Computed values

Compound	Symmetry	Case	Method	Remark	Result	experimental value
PdH2TeO6	P1	-	r²SCAN+rVV10	-	net magnetic moment 0.0 μB/atom	-
MgFe3Ge2O8	R-3m	-	r²SCAN+U	-	volume 11 Å³/atom	-
BaLa5Te6	P4/nmm	-	r²SCAN+rVV10	-	shear modulus 23 GPa; Young's modulus 61 GPa	-
Er4BiSb3	Pm-3m	-	r2SCAN	-	volume 29 Å³/atom	-
Cu16CdGa6ZrB8S32	I-4	-	r²SCANh	-	volume 17 Å³/atom	-
La2MoO6	I41/acd	(114) surface	r2SCAN	-	surface energy 0.7 J/m2	-
Mo3AlB8	P6/mmm	(20-21) surface	r2SCAN	-	surface energy 1.2 J/m2	-
PbLa7Cu16O32	P1	-	r²SCAN+U	the magnetic order is undecided	net magnetic moment 0.1 μB/atom	-
Ba5Pa4O15	P-3c1	compare: mixture	LDA	-	volume in LDA 16.35 Å³ per atom; formation energy in LDA -3.635 eV per atom	-
P2S7	P-1	-	r²SCAN+D4	-	volume 24 Å³/atom	-
FeSi14H12	P3	-	HSE06	-	calculated least direct gap 2.25 eV	-
SnV2O6	P-31m	-	r2SCAN	-	largest atomic moment 0.77 μB; magnetisation 0.25 T; size of the spin polarisation at Fermi level 100 %; lead of parallel spins over the best other order 19 meV per magnetic atom	-
nitrous oxide	Pnma	-	r²SCAN+rVV10	-	depth of the self-trapped hole's level 0.50 eV; hole self-trapping energy 0.12 eV	-
ThW6S8	R-3	-	r2SCAN	-	net magnetic moment 0.0 μB/atom	-
Be3ZnPo4	P3m1	(11-21) surface	r²SCAN+rVV10	-	surface energy 0.5 J/m2	-
Li9In2N5	P-1	-	r2SCAN	-	net magnetic moment 0.0 μB/atom	-
BaPbTe2	Fd-3m	K atom occupying a Ba lattice site	r²SCAN, against HSE06's band edges	-	defect's donor level, below the conduction-band bottom 2.32 eV; defect's acceptor level, above the valence-band top 0.21 eV; defect's deepest level, from the nearer band edge 0.21 eV	-
Ru2TaSn	I4/mmm	-	r2SCAN	-	density 13.05 g/cm³; energy above competing phases -7 meV/atom; cohesive energy 6.30 eV/atom; states at Fermi level 0.34 per eV per atom	-
tin selenide	R3m	-	r²SCAN+rVV10	-	bulk modulus 40 GPa	SnSe (GeS-type orthorhombic (Phase I), Pnma): bulk modulus 39.8 GPa (powder, 300 K, EOS fit to synchrotron XRD P-V data)
GeAsS3F	C2/m	-	r²SCAN+rVV10	-	formation energy -0.7 eV/atom	-
Cu3Hg2Al3Te8	P-4	H interstitial	the study of a defect (r²SCAN, against HSE06's band edges)	-	defect's formation energy in mid-gap, under the growth that favours it 1.70 eV	-
dibarium nitride	R-3m	-	vdW-DF-cx	-	density 4.81 g/cm³; energy above competing phases -15 meV/atom; states at Fermi level 0.78 per eV per atom	-
SrBi2O4	P21/m	-	r²SCAN+rVV10	-	formation energy -1.8 eV/atom	-
CdBe4Te5	P21	-	r²SCAN+rVV10	-	formation energy -0.4 eV/atom	-